CoNi₅ (P4/mmm) was studied in BLYP+SOC, where its density of states within about 0.2 eV of the Fermi energy equals 1.361 states/eV per atom, its maximum local spin moment equals 1.668 μ_B and its max. abs. orbital moment on a single atom equals 0.081 μ_B.
Within PBEsol, Na2InScSeS3 (Pm) is found to have a V/N of 21.0 Å³ per atom.
Within PBEsol, Ba2SrS3 (Immm) is found to have an E_f of -2.15 eV atom⁻¹.
Within GLLB-SC, magnesite (MgCO3) (R-3c) (+1.5% biaxial strain in the (0001) plane, other dimensions held) is found to have a hole conductivity effective mass (directional harmonic mean) of 3.305 mₑ.
GeSnS₄ (I4̄) was studied in PBEsol, where its V/N equals 25.5 Å³ per atom.
Rb₂K₃NaO₂Te (Pmm2) was studied in PBEsol, where its Voigt–Reuss–Hill shear modulus equals 8.46 GPa, its E_VRH equals 22.25 GPa, its VRH Poisson's ratio equals 0.315, its longitudinal wave speed c_L in a polycrystal equals 3.412 km/s and its v_t (polycrystal) equals 1.772 km/s.
Within PET-OMAD-S (machine-learned potential), MgCdSSe (R3m) (-1.5% biaxial strain in the (0001) plane) is found to have an elastic strain energy of 3.083 meV atom⁻¹ and an average in-plane stress (tensile positive) of -1.338 GPa.
CaPt₆B₂ (P6/mmm) was studied in HSE12s, where its calculated band gap equals 0.00 eV.
Sc₂ZnGeN₄ (I4̄) (+2.4% biaxial strain in (110), no Poisson relaxation) was studied in HISS, where its calculated direct gap E_g,dir equals 4.600 eV.
Within PBEsol, Cr₃Al (Fm3̄m) (remark: doubtful) is found to have a density of states within about 0.2 eV of the Fermi energy of 0.531 states/eV per atom, an average band velocity magnitude at E_F of 1.819 10⁵ m/s, a spin polarisation near the Fermi level of -18.02 % and a maximum local spin moment of 1.909 μ_B.
HgI2 (Cmc21) (at 1 GPa) was studied in MACE-MPA-0+D3(BJ) (machine-learned potential), where its V/N equals 34.8 Å³ per atom. Experimentally, HgI2 (Cmc21) at ambient pressure has a volume of 40.75 Å³/atom (diffraction).
Pd₅Cu (P6̄2m) was studied in HSE06, where its calculated band gap equals 0.00 eV.